Calculated properties

Formula; Space group; System; Method; Result; experiment
Ti2SeS; P-6m2; 1:1 superlattice; PBEsol; volume 15.3 Å³ per atom; -
Ti3Pt; Pm-3m; -; EAM (force field); volume 16.9 Å³ per atom; Ti3Pt (Pm-3n): volume = 15.91 Å³/atom (diffraction)
KBaSb; P63/mmc; -; vdW-DF-C09; energy of formation -0.97 eV per atom; -
Ag2InGaO4; P2/m; 1:1 superlattice; PBEsol; calculated band gap 0.34 eV; -
Al3SbTe2; I4/mmm; -; BLYP; density of states within about 0.4 eV of the Fermi level 0.313 states/eV per atom; -
FeCl2; -; 2D sheet, bilayer, one layer rotated by 180°, Cl directly above Cl; r2SCAN+rVV10; "lattice constant a 3.492 Å; mean distance to the nearest neighbour 2.451 Å; height between the outermost atoms 9.182 Å; spacing of the two layers' centres 6.395 Å"; -
MgAlGaSe4; P222; 1:1 superlattice; SCAN; calculated band gap 1.82 eV; -
SrCu3Si; P4/nmm; -; SevenNet-0 (machine-learned potential); bulk modulus 74 GPa; -
MoRuSi; Pnma; -; HISS; volume 13.6 Å³ per atom; -
NbMoW6; Pmmn; 2:2 superlattice; MS0; density of states within about 0.4 eV of the Fermi level 0.451 states/eV per atom; -
MnRh; Pm-3m; -; SCAN+rVV10; "density of states within about 0.4 eV of the Fermi level 0.771 states/eV per atom; spin polarisation near the Fermi level 68.32 %; largest spin moment on one atom 3.700 μB"; MnRh (tetragonal CuAu (L1_0) type, P4/mmm): ordered moment = 2.3 μB (for Mn, 77 K, neutron diffraction)
MgHfNbC; P2/m; 1:1 superlattice; OFR2; density of states within about 0.4 eV of the Fermi level 0.568 states/eV per atom; -